GGA-PBEsol predicts that Cd3ZnSSe3 (space group No. 156) (ε_[1-100] = -0.75%, uniaxial) has a volume of 25.8 A^3/atom.

PET-MAD-S 1.6 (machine-learned potential) predicts that orthorhombic zinc germanium nitride (space group No. 33) (ε_[001] = +2%, uniaxial) has a volume of 11.5 A^3/atom. When unstrained ZnGeN2 (Pna21) is measured, the volume is 11.40 Å³/atom (diffraction).

HSE predicts that Sc6AsN5 (space group P31m) (-0.5% biaxial strain in the (0001) plane) has a volume of 15.7 A^3/atom.

rVV10 predicts that Co2Ga2Se5 (space group P-3m1) (at 4.5 GPa) has a volume of 19.9 A^3/atom.

r²SCAN gives Au2Al2C3 (space group No. 160) (pressure: 1.5 GPa) a volume of 13.2 A^3/atom.

r²SCAN predicts that Y2GaAl4Si (space group No. 38) ((001) in-plane biaxial strain of +0.75%) has a volume of 19.1 A^3/atom.

r²SCAN predicts that Ti2MnPt2CuAl2 (space group No. 115) has a volume of 14.0 A^3/atom.

CHGNet 0.3.0 (machine-learned potential) gives Sr2Co2O5 (space group No. 123) a volume of 13.0 A^3/atom. Experimentally, Sr2Co2O5 (Ima2) has a volume of 13.36 Å³/atom (diffraction).

PET-OMat-S (machine-learned potential) predicts that GaInAl2N4 (space group No. 12) has a volume of 9.9 A^3/atom.

GGA-PBEsol gives In5N2Sb3 (space group No. 44) (pressure: 2 GPa) a volume of 22.3 A^3/atom.

GGA-PBEsol predicts that Ta2O5 (tantalum pentoxide) (space group No. 12) (pressure: 3 GPa) has a volume of 13.2 A^3/atom. As measured, Ta2O5 (Pmmm) at ambient pressure has a volume of 12.73 Å³/atom (diffraction).

rev-vdW-DF2 predicts that CdHg2S2Se (space group No. 5) has a volume of 24.5 A^3/atom.

r²SCAN predicts that PdAg3 (space group No. 194) has a volume of 16.7 A^3/atom.

r²SCAN gives IrNiZn6 (space group Pmm2) a volume of 13.2 A^3/atom.

SCAN gives MoCl3 (molybdenum trichloride) (space group No. 221) a volume of 27.0 A^3/atom. In experiments on MoCl3 (C2/c), the volume is 22.32 Å³/atom (diffraction).

LDA gives 1T-hafnium diselenide (ε_[0001] = -1.5%, uniaxial) a volume of 22.9 A^3/atom.

GGA-PBEsol gives VW2Si6 (space group No. 71) (pressure: 4 GPa) a volume of 12.9 A^3/atom.

GGA-PBEsol gives Fe3Cu (space group No. 25) a volume of 11.1 A^3/atom.

GGA-PBEsol gives Ti3VC3N (space group No. 160) a volume of 9.4 A^3/atom.

CHGNet 0.3.0 (machine-learned potential) gives NaLiBa2Nb4O12 (space group I4/mmm) (at 3 GPa) a volume of 13.1 A^3/atom.

PET-OMat-S (machine-learned potential) gives Ir3Fe3Cu2 (space group No. 65) a volume of 12.9 A^3/atom.

LDA predicts that 1T-Lu2CCl2 (space group P-3m1) has a volume of 19.0 A^3/atom.

GGA-PBEsol gives LaLuAsBi (space group No. 160) ((0001) in-plane biaxial strain of +1.5%) a volume of 28.8 A^3/atom.

LDA predicts that SnO (tin monoxide) (space group No. 29) (ε_[100] = +3%, uniaxial) has a volume of 17.9 A^3/atom. Experimentally, unstrained SnO (P4/nmm) has a volume of 17.46 Å³/atom (diffraction).